## triclinic O3 Si1 Zn1 (space group P-1, #2), neutral zinc vacancy (V_Zn), 30-atom supercell
DFT (PBEsol) results
remark: doubtful: the moment doesn't fit the electron count, so bands are partly filled on this k-mesh
computed width of the largest electronic gap close to EF: 3.315 eV
computed energy gap between occupied and unoccupied states: 0.000 eV

## Y2Si3N4O3 (space group P-421m), (100) surface, 11.4 Å film
DFT (PBEsol) results
average distance from each atom to its closest neighbor: 1.755 Å
height difference between the highest and lowest nuclei in the film: 10.18 Å
separation of the closest pair of atoms: 1.584 Å

## orthorhombic Hf1 O4 W1 (space group Cmmm, #65), (010) surface, d_slab = 14.0 Å
DFT (r2SCAN) results
workfunction: 3.61 eV

## trigonal Pt1 Se1 Te1 (space group P3m1, #156), nanosheet, 4L
PBE+D3(BJ) results
remark: doubtful
workfunction: 4.17 eV

## TiW6 (space group C2/m), (110) surface, 4.3 Å film
DFT (r2SCAN) results
remark: doubtful: it includes the strain energy of another functional's geometry
surface energy per unit area: 3.58 J m⁻²

## CsCl-type RuSi (space group Pm-3m, #221)
DFT (PBEsol) results
density of states within about 0.4 eV of the Fermi energy: 0.143 states/eV per atom

## trigonal Mo2 N5 Nb2 Ti1 (space group P3m1, #156), vanadium-on-molybdenum substitution (site 1 of 2), 25% V doping
DFT (r2SCAN) results
density of states within about 0.4 eV of the Fermi energy: 0.311 states/eV per atom

## gamma-SnF2 (space group P41212), (001) surface, 10.2 Å film
DFT (PBEsol) results
ionization potential (IP): 5.46 eV

## tetragonal Co1 Ga5 Ti1 (space group P4/mmm, #123)
DFT (PBE) results
lattice parameter a: 4.087 Å
c-axis lattice parameter: 6.520 Å

## tetragonal Cu2 Sb2 Sr1 (space group P4/nmm, #129), bismuth-on-antimony substitution (Bi_Sb) (5-fold site), 12.5% Bi doping
DFT (PBEsol) results
lattice parameter a: 4.534 Å
c-axis lattice parameter: 10.73 Å
mean dopant–neighbour distance over the 5 closest atoms: 2.754 Å
per-atom volume change ΔV/V0: 1.283 %

## trigonal Mo1 S2 Te2 W1 (space group P3m1, #156), arsenic-on-tellurium substitution (As_Te) (next to 3 W), 1/8 substitution
DFT (PBE) results
remark: doubtful: it includes the strain energy of another functional's geometry
substitution energy: 0.32 eV

## ZrSi2 (space group Cmcm), (001) surface, 7.4 Å film
AM05 results
remark: doubtful: it includes the strain energy of another functional's geometry
surface energy per unit area: 1.77 J m⁻²

## tetragonal Al3 Ge1 Hf8 (space group P422, #89)
TPSS results
remark: doubtful: it includes the strain energy of another functional's geometry
alloy formation enthalpy from the I4/mcm parent compounds Hf2Ge and Hf2Al: -9.092 meV/atom

## orthorhombic Al1 As3 Ga2 (space group Imm2, #44), (010) surface, d_slab = 18.3 Å
DFT (PBE) results
ionization potential (IP): 5.08 eV

## FeGe2 (space group I4/mcm)
DFT (PBEsol) results
remark: not the ground state
density of states within about 0.2 eV of the Fermi energy: 0.497 states/eV per atom
spin polarization near the Fermi level: -26.14 %
max. atomic spin moment ms: 1.163 Bohr magnetons
expt.: ordered moment = 1 μB (for Fe, 4.2 K, approximate)

## hexagonal Li1 Zn3 (space group P6_3/mmc, #194), (0001) surface, d_slab = 8.7 Å
DFT (PBEsol) results
remark: doubtful: it includes the strain energy of another functional's geometry
surface energy per unit area: 0.96 J m⁻²

## Bi1 Br2 O2 Sb1, nanosheet
DFT (r2SCAN) results
Γ-point frequency of the computational cell's topmost phonon branch: 545.3 cm⁻¹

## CsCl-type KI
optB86b-vdW results
remark: doubtful: it includes the strain energy of another functional's geometry
formation energy from the elements: -1.75 eV atom⁻¹
expt.: KI (Fm-3m): formation enthalpy = -327.9 kJ/mol (compiled standard enthalpy)

## TiSnSe4 (space group P2/m)
rVV10 results
density of states within about 0.2 eV of the Fermi energy: 0.345 states/eV per atom

## AlCu (space group C2/m), (100) surface, 12.9 Å film
DFT (PBE) results
surface energy per unit area: 0.80 J m⁻²

## trigonal Bi3 Ge1 Sb1 Te7 (space group P3m1, #156), neutral tellurium vacancy (V_Te) (site 3 of 7), vs. pure elements, 36 atoms/cell
rev-vdW-DF2 results
remark: doubtful
formation enthalpy: 1.63 eV

## trigonal C1 Ge2 Si1 (space group P3m1, #156)
DFT-LDA results
density of states within about 0.2 eV of the Fermi energy: 0.173 states/eV per atom
average Fermi velocity: 4.582 10⁵ m/s

## tetragonal Hf3 O8 Ti1 (space group I-42m, #121), neutral hydrogen interstitial (H_i), vs. pure elements, 24 atoms/cell
SevenNet-l3i5 (machine-learned potential) results
formation enthalpy: 1.58 eV

## rhombohedral Fe3 Ni2 (space group R-3m, #166), (0001) surface, d_slab = 8.2 Å
DFT (PBE) results
workfunction: 3.82 eV

## trigonal Hf1 Se4 Ti1 (space group P-3m1, #164), sulfur-on-selenium substitution (S_Se) (next to 3 Ti), 1/16 substitution
PBE+D3(BJ) results
remark: doubtful: the average over energy may be far from the value at the Fermi level itself, and can even change the other way
density of states within about 0.4 eV of the Fermi energy: 0.238 states/eV per atom

## Ge
SevenNet-l3i5 (machine-learned potential) results
atomic volume: 23.8 Å³/atom
expt.: volume = 22.64 Å³/atom (298 K, diffraction)

## 9R Li (space group R-3m, #166)
DFT (PBE) results
density of states within about 0.4 eV of the Fermi energy: 0.473 states/eV per atom

## L10 AuCu, neutral gold vacancy (V_Au), 32-atom supercell
DFT (PBE) results
density of states within about 0.4 eV of the Fermi energy: 0.300 states/eV per atom

## AlBN2 (space group Pmc21), neutral N vacancy (next to 2 Al and 2 B), 64-atom cell
DFT (r2SCAN) results
average nearest-neighbor outward relaxation at the defect site: 0.012 Å
displacement d_max of the most displaced host atom: 0.271 Å

## orthorhombic Al2 Co1 Ni2 Ti1 (space group Amm2, #38), (010) surface, d_slab = 8.3 Å
SevenNet-l3i5 (machine-learned potential) results
surface energy per unit area: 1.60 J m⁻²

## Ge1 In2 Te4, neutral germanium vacancy (V_Ge) in a sheet, 28-atom supercell
DFT (PBEsol) results
workfunction: 5.40 eV

## BaSrCuO3 (space group Pmmn), (100) surface, 3.7 Å film
SevenNet-l3i5 (machine-learned potential) results
surface energy per unit area: 0.62 J m⁻²